Computed values

We ran r2SCAN0, of the electrons alone, at long wavelengths on double perovskite Ba2LuTaO6 and found that its optical birefringence is 0.000 and its RI is 1.981. When russellite Bi2WO6 is calculated with r2SCAN, of the electrons alone, at long wavelengths, the optical birefringence is 0.046 and the RI is 2.383. When ZnGa2GeN4 (space group Pmn21) is calculated with r2SCAN, of the electrons alone, at long wavelengths, the optical birefringence is 0.033 and the RI is 2.337. We ran r2SCAN, of the electrons alone, at long wavelengths on HfSiO4 (space group I41/amd) and found that its optical birefringence is 0.052 and its RI is 1.925. When Ag2BeGeSe4 (space group I-4) is calculated with r2SCANh, of the electrons alone, at long wavelengths, the optical birefringence is 0.043 and the RI is 2.689. We ran HSEsol, of the electrons alone, at long wavelengths on Cd3ZnTe4 (space group P-43m) and found that its optical birefringence is 0.000 and its RI is 2.702. We ran r2SCAN, of the electrons alone, at long wavelengths on ZnGa2S4 (space group P-42m) and found that its optical birefringence is 0.023 and its RI is 2.357. We ran r2SCAN, of the electrons alone, at long wavelengths on defect chalcopyrite ZnIn2Te4 and found that its optical birefringence is 0.016 and its RI is 2.921. We ran r2SCANh, of the electrons alone, at long wavelengths on cubic Na2WO4 and found that its optical birefringence is 0.000 and its RI is 1.638. In the lab, it shows a refractive index of 1.679 (powder, at 589 nm, grain immersion). We ran r2SCANh, of the electrons alone, at long wavelengths on BaSr3Ti4O12 (space group I4mm) and found that its optical birefringence is 0.056 and its RI is 2.263. We ran r2SCAN, of the electrons alone, at long wavelengths on ZnO (space group F-43m) and found that its optical birefringence is 0.000 and its RI is 2.123. Experimentally, ZnO (P63mc) has a refractive index of 2.008 (298 K). Experimentally, ZnO (zincite, P63mc) has a size of the birefringence of 0.016 (at 589 nm, uniaxial positive). We ran r2SCANh, of the electrons alone, at long wavelengths on Ba7Mo4O19 (space group C2/m) and found that its optical birefringence is 0.109 and its RI is 2.095.